Calculated properties

Task: estimate the PET-OMat-S (machine-learned potential) result for the (11-20) surface plane of ZnSiP2 in R3m (3.8 Å thick).
Answer: E_surf 0.47 J m⁻²

Q: What does MACE-MPA-0 (machine-learned potential) give for FeScInS4 in Imma?
A: The shear modulus (VRH average) is 25.31 GPa, the E_VRH is 68.45 GPa, the largest normal-mode wavenumber at the simulation cell's Brillouin-zone center is 307.2 1/cm, the ΔE_mix vs. Fd-3m FeIn2S4 and Fd-3m FeSc2S4 is 21.26 meV atom⁻¹, the ν_H is 0.352 and the polycrystalline P-wave velocity is 5.381 km s⁻¹.

Q: What does SevenNet-l3i5 (machine-learned potential) give for Ru3Rh in Pmmn?
A: The E_form is 0.00 eV atom⁻¹.

Q: What does rigid-ion Morse (force field) give for the (010) surface plane of SnGeO4 in Cmmm (13.3 Å thick)?
A: The E_surf is 1.89 J m⁻².

Q: What does PBE give for the (11-20) surface plane of Na3Ag2Cl5 in R-3m (4.0 Å thick)?
A: The ionization energy is 6.20 eV.

Task: estimate the PBE result for Pt4Pd2Si3 in Amm2.
Answer: mean atomic volume 14.7 Å³ per atom

Q: What does PET-MAD-S 1.6 (machine-learned potential) give for a bismuth-for-tellurium substitution in PbTe in Fm-3m (1 of 16 replaced)?
A: The substitution energy is 1.27 eV.

Task: estimate the HSE06@PBE result for FeOCl-type ZrNBr.
Answer: theoretical bandgap 3.11 eV

Q: What does r²SCAN give for a nickel-for-rhodium substitution in Ru3RhAl4 in Im-3m (1 of 4 replaced)?
A: The mean density of states in a window of roughly ±0.4 eV centred on E_F is 0.615 states/eV per atom.

Q: What does PBEsol give for Mo substituting for V in AuAlV2O7 in C2 (1 in 6)?
A: The cell parameter a is 7.072 Å, the unit cell dimension b is 7.913 Å, the lattice parameter c is 4.978 Å, the average nearest-neighbor distance at the 4-coordinate dopant site is 1.805 Å and the volume change per atom is 1.117 %.

Q: What does PBEsol give for a neutral gallium monovacancy in GaAlO3 in R32 (40-atom supercell, referenced to the pure elements)?
A: The ΔE_f is 9.02 eV.

Task: estimate the PBEsol result for Pb substituting for Sb in Li3SbS3 in R-3 (1 in 4).
Answer: substitution energy 0.32 eV

Task: estimate the PBE result for NaCuCl2 in P3m1.
Answer: mean atomic volume 24.3 Å³ per atom

Task: estimate the PBE+D3(BJ) result for WMoS3Te in P3m1.
Answer: cell parameter a 3.230 Å and lattice parameter c 12.52 Å

Task: estimate the PW91 result for the (11-20) surface plane of CSi3 in P3m1 (3.4 Å thick).
Answer: ionization energy 4.69 eV

Q: What does LDA give for Al5GaPAs2Sb3 in Pm?
A: The conduction-band effective mass is 0.18 mₑ.

Task: estimate the PBE result for the (11-20) surface of Si2GeSn in R3m (4.1 Å film, hydrogen-capped).
Answer: conduction band minimum below the vacuum level 2.99 eV

Q: What does r²SCAN give for MoNiP in P-62m?
A: The mean density of states in a window of roughly ±0.4 eV centred on E_F is 0.622 states/eV per atom.

Q: What does LDA give for the (010) surface plane of Mg2ZnO3 in Immm (4.2 Å thick) (remark: doubtful: it includes the strain energy of another functional's geometry)?
A: The E_surf is 1.16 J m⁻².

Task: estimate the r2SCAN+rVV10 result for Bi2Te3 in R-3m.
Answer: mean atomic volume 35.0 Å³ per atom
As measured, Bi2Te3 (R-3m) has a volume of 33.95 Å³/atom (diffraction).

Q: What does rSCAN give for a silver-for-magnesium substitution (site 1 of 3) in PbMg3Se2Te2 in R3m (1 of 12 replaced)?
A: The largest local spin magnetic moment μ_spin is 0.127 μ_B.

Q: What does PBEsol give for L12 PtAu3?
A: The cell parameter a is 4.036 Å.

Task: estimate the PBE result for FePtNi in P3m1.
Answer: magnetic moment per atom 1.24 μ_B/atom

Q: What does PBE give for Ca3MgSi2 in Pn-3m?
A: The mean atomic volume is 28.7 Å³ per atom.